First-principles data

Q: What does LDA give for eta2-AlCu in C2/m (-2.4% biaxial strain in the (001) plane)?
A: The lattice constant a is 11.56 Å, the lattice constant b is 3.926 Å, the lattice constant c is 6.838 Å, the density is 5.815 g/cm³, the mean distance to the nearest neighbour is 2.399 Å and the shortest distance from Al to its first shell of neighbours is 2.342 Å.
As measured, unstrained AlCu (η, C2/m) has a density of 5.31 g/cm³.

Task: estimate the PBEsol result for rhombohedral Ni3SeO6 in R3 (ε_biax = +1% in the (10-10) plane, all other strains zero) (remark: not the ground state).
Answer: mean distance to the nearest neighbour 1.920 Å, shortest distance from Se to its first shell of neighbours 1.850 Å and longest distance from Se to its first shell of neighbours 1.949 Å

Task: estimate the PBE+D3(BJ) result for trigonal Sn3S4Se2 in P3m1.
Answer: computed smallest direct gap 1.168 eV

Q: What does PBE give for rhombohedral Cd3Ga2O6 in R3m (+3% axial strain along [11-20] at fixed cross-section)?
A: The energy relative to the unstrained cell is 4.779 meV/atom and the uniaxial stress, positive in tension is 3.593 GPa.

Task: estimate the PBEsol result for rhombohedral CuFeMn2O6 in R3.
Answer: volume 9.4 Å³ per atom

Q: What does Stillinger-Weber (force field) give for tetragonal CdHgSe2 in P-4m2 (-3% (001) biaxial strain)?
A: The energy relative to the unstrained cell is 12.86 meV/atom and the mean in-plane stress, positive in tension is -2.525 GPa.

Task: estimate the LDA result for hexagonal MoN (molybdenum mononitride) in P6_3/mmc (+0.8% (0001) biaxial strain).
Answer: density of states within about 0.2 eV of the Fermi level 0.387 states/eV per atom

Q: What does MACE-MPA-0 (machine-learned potential) give for orthorhombic BaPbZr2O6 in Pmm2 (+1.5% (100) biaxial strain)?
A: The volume is 15.6 Å³ per atom.

Q: What does BLYP give for rhombohedral Zr3Te2S in R32 (+0.8% (0001) biaxial strain) (remark: without LO-TO splitting)?
A: The highest zone-center phonon frequency is 224 cm⁻¹.

Q: What does PBE give for calcite (calcium carbonate) (ε_biax = +1.6% in the (0001) plane, all other strains zero)?
A: The hole mass (harmonic mean over directions) is 2.574 m_e.

Task: estimate the optB88-vdW result for trigonal Hg2AsBr in P3m1.
Answer: lowest optical phonon at the zone centre (negative if imaginary) 21.12 cm⁻¹

Q: What does PBE+U give for monoclinic Ca2FeNbO6 in P2_1/m?
A: The formation energy is -2.94 eV per atom.

Task: estimate the rev-vdW-DF2 result for tetragonal ZnFeSe2 in P-4m2 (remark: not the ground state).
Answer: formation energy -0.19 eV per atom

Q: What does PBE+D3(BJ) give for Nb2SeTe3 in P3m1?
A: The density of states within about 0.2 eV of the Fermi level is 1.042 states/eV per atom, the shear modulus (Hill average) is 15.47 GPa, the Young's modulus (Hill average) is 41.48 GPa, the elastic constant C11 is 95.84 GPa, the elastic constant C12 is 40.09 GPa and the elastic constant C13 is 13.47 GPa.

Task: estimate the PBE result for hexagonal ScFeGe in P-62m (nonmagnetic calculation).
Answer: volume 15.3 Å³ per atom

Q: What does PBEsol give for h-tungstia in P6/mmm (+1.6% uniaxial deformation along [0001])?
A: The lattice constant a is 7.400 Å, the lattice constant c is 3.869 Å, the density is 6.295 g/cm³, the mean distance to the nearest neighbour is 1.912 Å, the shortest distance from W to its first shell of neighbours is 1.905 Å and the longest distance from W to its first shell of neighbours is 1.935 Å.
Measurements on unstrained WO3 (P21/c) find a density of 7.16 g/cm³. Measurements on unstrained WO3 (P6/mmm) find a = 7.298, c = 3.899 Å (powder, diffraction).

Task: estimate the PBE result for trigonal ScInN2 in P3m1 (ε_biax = +3.6% in the (0001) plane, all other strains zero).
Answer: lowest optical phonon at the zone centre (negative if imaginary) 126.5 cm⁻¹

Task: estimate the LDA result for trigonal K2PtC2 in P-3m1.
Answer: computed band gap 0.88 eV

Task: estimate the LDA result for cubic Fe3GaC in Pm-3m.
Answer: net magnetic moment 0.58 μB per atom

Q: What does PBEsol give for trigonal Cd7MgSe8 in P3m1?
A: The hole mass (harmonic mean over directions) is 0.219 m_e.

Task: estimate the PBE result for Ta4WC5 in I4/m.
Answer: density of states within about 0.2 eV of the Fermi level 0.346 states/eV per atom

Task: estimate the MACE-MPA-0 (machine-learned potential) result for rhombohedral SrSn2As2 in R-3m (+0.8% (0001) biaxial strain).
Answer: lowest optical phonon at the zone centre (negative if imaginary) 55.06 cm⁻¹

Task: estimate the PET-OMat-S (machine-learned potential) result for CrVO4-type PVO4 in Cmcm (-1.2% uniaxial deformation along [100]) (remark: not the ground state).
Answer: volume 11.3 Å³ per atom
As measured, unstrained PVO4 (Cmcm) has a volume of 10.65 Å³/atom (diffraction).

Task: estimate the r2SCAN result for orthorhombic PdRuFe4 in Cmme.
Answer: density of states within about 0.4 eV of the Fermi level 0.751 states/eV per atom, spin polarisation near the Fermi level -24.02 % and largest spin moment on one atom 2.972 μB